Calculated properties

Crystal, Symmetry, Case, measured, Method, Result
Zn3ScGaO6, R3m, -, -, HSE06, theoretical least direct gap 3.39 eV; density 5.32 g/cm³; energy above competing phases 22 meV/atom
tetragonal double perovskite Sr2GaSbO6, -, -, -, r2SCAN, theoretical least direct gap 2.25 eV
tin dichloride difluoride, "C2/c, No. 15", -, -, HSE06, theoretical least direct gap 4.41 eV; theoretical band gap with spin-orbit coupling 4.23 eV
K2HgO2, "I4/mmm, No. 139", -, -, HSE06, theoretical least direct gap 3.71 eV; theoretical band gap with spin-orbit coupling 3.35 eV
Mg2VO3, "Immm, No. 71", -, -, HSE06, theoretical least direct gap 3.36 eV; density 4.30 g/cm³; energy above competing phases 0 meV/atom
hardystonite (Ca2ZnSi2O7), -, -, -, HSE06, theoretical least direct gap 6.28 eV
Y2Zr2O7, Fd-3m, -, -, HSE06, theoretical least direct gap 4.46 eV
Ag2Zn(SCN)4, C2/c, -, -, HSE06, theoretical least direct gap 4.29 eV
In6WO12, "R-3, No. 148", -, -, HSE06, theoretical least direct gap 3.78 eV; density 7.58 g/cm³; energy above competing phases 30 meV/atom
Mg2Ga2Ti2O9, "P-3c1, No. 165", NM calculation, -, HSE06, theoretical least direct gap 4.72 eV; density 4.70 g/cm³
ordered CuIn0.5Ga0.5Te2, "I-4, No. 82", -, "CuIn0.5Ga0.5Te2 (alloy, I-42d): band gap 1.27 eV (film, optical absorption)", HSE06, theoretical least direct gap 1.21 eV; theoretical band gap with spin-orbit coupling 0.96 eV
Rb2ThSi3O9, "P63/m, No. 176", -, -, HSE06, theoretical least direct gap 6.34 eV